Experiment gives Li2MgMn3O8 (cation-ordered cubic spinel, P4332) an ordered moment of 3 μB (powder, for Mn, 1.8 K, SQUID magnetisation isotherm up to 7 T). r2SCAN gives the lithium magnesium manganese oxide Li2MgMn3O8 [R-3m] a largest atomic spin magnetic moment of 2.537 μB.

PBE predicts that the (111) surface of L12 Fe3Pd [Pm-3m] (8.6 Å film) (remark: doubtful: differences from other cells or methods may come from unequal k-meshes, smearings or other settings) has a largest atomic spin magnetic moment of 2.906 μB.

r2SCAN gives the titanium gallium oxide TiGa3O6 [R3] a largest atomic spin magnetic moment of 0.871 μB.

LDA predicts that the (11-20) surface plane of chromium monosilicide (CrSi) [P6_3/mmc] (8.3 Å film) has a largest atomic spin magnetic moment of 2.233 μB.

PBE predicts that the (101) surface plane of nickel gallium selenide NiGa2Se4 [I-42m] (4.9 Å film) has a largest atomic spin magnetic moment of 1.031 μB.

PBEsol gives the (010) surface plane of cadmium manganese zinc telluride CdMnZnTe3 [Imm2] (8.8 Å film) a largest atomic spin magnetic moment of 4.190 μB.

LAK predicts that a neutral C interstitial in Mo3TlTe3 [P63/m] (28-atom cell) has a largest atomic spin magnetic moment of 0.218 μB.

PBE+rVV10L+U predicts that a two-dimensional structure of chromium trichloride (CrCl3) has a largest atomic spin magnetic moment of 2.981 μB.

r2SCAN predicts that a F-on-O substitution (4-fold site) in hafnium titanium zirconium oxide HfTiZr2O8 [Fmm2] (1 in 16) (remark: doubtful: differences from other cells or methods may come from unequal k-meshes, smearings or other settings) has a largest atomic spin magnetic moment of 0.653 μB.

HSE06 gives VTl2CS [P-6m2] a largest atomic spin magnetic moment of 1.187 μB.

r2SCAN predicts that a two-dimensional structure of manganese platinum sulfide MnPtS4 [P2/m] (1 layer) has a largest atomic spin magnetic moment of 3.176 μB.

LDA gives a two-dimensional structure of AgP2VSe6 [C2] (2 layers) a largest atomic spin magnetic moment of 2.254 μB.